{"compound": "rhombohedral Bi2TeS2", "space_group": "R-3m", "method": "r2SCAN", "magnetic moment [μB/atom]": 0.00}
{"compound": "trigonal BiSbAs", "space_group": "P-3m1", "method": "r²SCAN+rVV10", "magnetic moment [μB/atom]": 0.00}
{"compound": "rhombohedral ordered Bi2Te1.5S1.5", "space_group": "R3m", "method": "HSE06+D3", "calculated least direct gap [eV]": 0.56, "density [g/cm³]": 7.72, "energy above competing phases [meV/atom]": 15, "lab value": "Bi2Te1.5S1.5 (alloy, R-3m): band gap 0.2 eV (ARPES at 10-80 K)"}
{"compound": "sulvanite-type Cu3TaSe4", "space_group": "P-43m", "system": "temperature: 300", "method": "r2SCAN", "lattice thermal conductivity along c at 300 K by the Boltzmann equation in r2SCAN [W/(m K)]": 5.66}
{"compound": "chalcopyrite BeSiAs2", "method": "r2SCAN", "remark": "without LO-TO splitting", "highest zone-center phonon [cm-1]": 553}
{"compound": "hexagonal Dy2Fe2Te", "space_group": "P63/mmc", "method": "r2SCAN", "shear modulus [GPa]": 43, "Young's modulus [GPa]": 110}
{"compound": "hexagonal Ge9O3N10", "space_group": "P63", "method": "Boltzmann equation in r²SCAN", "share of the lattice thermal conductivity that is tunnelling between modes at 300 K by the Boltzmann equation in r2SCAN [%]": 2.67, "ratio of the lattice thermal conductivity in r2SCAN at 300 K in the best direction to that in the worst": 2.7, "lattice thermal conductivity in r2SCAN at 300 K in the worst direction [W/(m K)]": 15.76, "mean width of the phonons, as a share of their frequency, in r2SCAN at 300 K [%]": 0.4, "mean lattice thermal conductivity at 300 K by the Boltzmann equation in r2SCAN [W/(m K)]": 24.82}
{"compound": "rhombohedral SiSF8", "space_group": "R3", "method": "r²SCAN+rVV10", "shear modulus [GPa]": 2, "Young's modulus [GPa]": 6}